SevenNet-0 (machine-learned potential) gives Pt₇Rh₂ (space group P-31m) a bulk modulus B of 241 GPa. PBEsol predicts that vanadium carbide (space group P-6m2) has a volume of 9.0 Å3/atom. In experiments on VC (Fm-3m), the volume is 9.14 Å³/atom (diffraction). HSE06 gives silicon monotelluride (space group Cm) a calculated smallest valence-to-conduction band gap at the same k-point of 1.070 eV. r2SCAN predicts that CdPb₆STe₆ (space group R3m) (-1% (0001) biaxial strain) has a calculated Eg of 0.73 eV. r2SCAN+D4 predicts that C2F3N (space group Cmc21) (at 3 GPa) has an electron band mass of 1.98 mₑ. PBEsol gives A15 trimolybdenum silicide (-1.5% (001) biaxial strain) a volume of 14.1 Å3/atom. In the lab, unstrained Mo3Si (Pm-3n) shows a volume of 14.61 Å³/atom (diffraction). r2SCAN gives FeIrNi6 (space group P4/mmm) (remark: doubtful) a bulk modulus B of 224 GPa. r2SCAN gives Bi₂Ru (space group C2/m) (remark: without LO-TO splitting) a highest optical phonon frequency at Γ of 203 cm⁻¹. r2SCAN gives AgLa₃O₆ (space group P2/m) (remark: doubtful) an electron band mass of 1.60 mₑ. r2SCAN gives Mn3As (space group P6322) (remark: not the ground state; doubtful) a volume of 18.9 Å3/atom. mBEEF gives AuCd-type MoPt (+1.5% (001) biaxial strain) a N(E) within ~0.2 eV of EF of 0.682 states/eV per atom, an average vF of 3.833 10⁵ m/s, a strain energy Es of 12.54 meV atom⁻¹ and an average in-plane stress (σxx + σyy)/2 (tensile > 0) of 8.949 GPa. r2SCAN+rVV10 predicts that C₂TaW₂ (space group R-3m) (remark: doubtful: it includes the strain energy of another functional's geometry) has a formation energy per atom of -0.26 eV/atom. r2SCAN gives Cs2PbHfSe4 (space group P2/m) a direction-averaged hole mass mh (harmonic mean) of 0.390 mₑ, a shear modulus (VRH average) of 21.83 GPa, a Hill Young's modulus EH of 54.75 GPa, a ν (Hill average) of 0.254 and a longitudinal sound speed in the polycrystalline material of 3.266 km s⁻¹. rev-vdW-DF2 predicts that SSeTa (space group P-3m1) has a N(E) within ~0.4 eV of EF of 0.487 states/eV per atom. LDA gives HfInTe₂ (space group R-3m) a N(E) within ~0.2 eV of EF of 0.589 states/eV per atom and an average vF of 5.433 10⁵ m/s. rev-vdW-DF2 predicts that C₃H₅NTe₂ (space group P-1) (with the lattice vectors of C₃H₅NSe₂) has a calculated Eg of 1.42 eV. BLYP predicts that Fe₅Ni₂PdPt₂ (space group P4/mmm) (+2.4% (100) biaxial strain) has a N(E) within ~0.2 eV of EF of 0.703 states/eV per atom, a near-EF spin polarization of -53.98 % and a maximum spin magnetic moment on a single atom of 2.820 Bohr magnetons. PBEsol predicts that RbAg2TlSe2 (space group P-3m1) has a volume of 26.7 Å3/atom. SevenNet-l3i5 (machine-learned potential) predicts that Fe₂MnNi₂Pd (space group Pmmm) (remark: not the ground state) has a shear modulus (VRH average) of 56.96 GPa, a Hill Young's modulus EH of 155.1 GPa, a ν (Hill average) of 0.361, a longitudinal sound speed in the polycrystalline material of 5.455 km s⁻¹, an isotropic aggregate VS of 2.543 km s⁻¹ and a Debye temperature from elastic constants of 369.7 K. rev-vdW-DF2 gives TiPtTe4 (space group P2/m) a volume of 26.6 Å3/atom. HSE06 gives LiNi₄Sc (space group F-43m) (with the lattice vectors of ScNi₄Cu) (remark: doubtful: the average over energy may be far from the value at the Fermi level itself, and can even change the other way) a N(E) within ~0.2 eV of EF of 0.504 states/eV per atom. SevenNet-0 (machine-learned potential) predicts that CaCu5-type Co₅Y has a volume of 13.8 Å3/atom. As measured, it has a volume of 14.06 Å³/atom (diffraction). PET-OMat-S (machine-learned potential) gives Ti₅W₂ (space group I4/mmm) a formation energy per atom of 0.04 eV/atom. SevenNet-0 (machine-learned potential) predicts that CaK₂O₇Ta₂ (space group I4/mmm) has a lowest Γ-point phonon frequency excluding acoustic modes (imaginary reported as negative) of -96.72 cm⁻¹.